Calculations on ordered SnSe0.75S0.25 (P2/c) with r2SCAN+rVV10 yield a theoretical band gap with spin-orbit coupling of 0.08 eV. In the lab, SnSe0.75S0.25 (alloy, Pnma) shows a band gap of 0.99 eV (77 K). With r2SCAN meta-GGA, we obtain for SrMgZrPt2 (I-4m2) a theoretical band gap with spin-orbit coupling of 0.00 eV. Calculations on Pd2RhTe4 (C2/m) with r2SCAN meta-GGA yield a theoretical band gap with spin-orbit coupling of 0.00 eV. With r2SCAN+U+rVV10, we obtain for TlBaFe2Cl8 (C2/m) a theoretical band gap with spin-orbit coupling of 0.00 eV. With HSE06 hybrid DFT, we obtain for SnBF4 (P21/c) a theoretical band gap with spin-orbit coupling of 0.33 eV. With r2SCAN+rVV10, we obtain for CaPdBi3 (Amm2) a theoretical band gap with spin-orbit coupling of 0.00 eV. With r2SCAN meta-GGA, we obtain for Ta3WMo8 (Immm) a theoretical band gap with spin-orbit coupling of 0.00 eV. With r2SCAN meta-GGA, we obtain for AgAu3 (I4/mmm) a theoretical band gap with spin-orbit coupling of 0.00 eV. With HSE06 hybrid DFT, we obtain for ordered La3PTe1.5S0.5 (C2/m) a theoretical band gap with spin-orbit coupling of 0.00 eV. With r2SCAN meta-GGA, we obtain for La2PdPt3Sn4 (P-4m2) a theoretical band gap with spin-orbit coupling of 0.00 eV. With r2SCAN+rVV10, we obtain for AuNb2S4 (P3m1) a theoretical band gap with spin-orbit coupling of 0.00 eV. Calculations on Na4ScIn3S8 (R-3m) with HSE06 hybrid DFT yield a theoretical band gap with spin-orbit coupling of 2.60 eV. With r2SCAN meta-GGA, we obtain for PtZnSb (F-43m) a theoretical band gap with spin-orbit coupling of 0.00 eV. Calculations on Ca2PtSn3 (Fmmm) with r2SCAN meta-GGA yield a theoretical band gap with spin-orbit coupling of 0.00 eV. With HSE06 hybrid DFT, we obtain for Tl4HoEr3S8 (R-3m) (remark: 4f levels left out) a theoretical band gap with spin-orbit coupling of 1.79 eV. Calculations on TaW4Ge2Si8 (I4/mmm) with r2SCAN meta-GGA yield a theoretical band gap with spin-orbit coupling of 0.00 eV.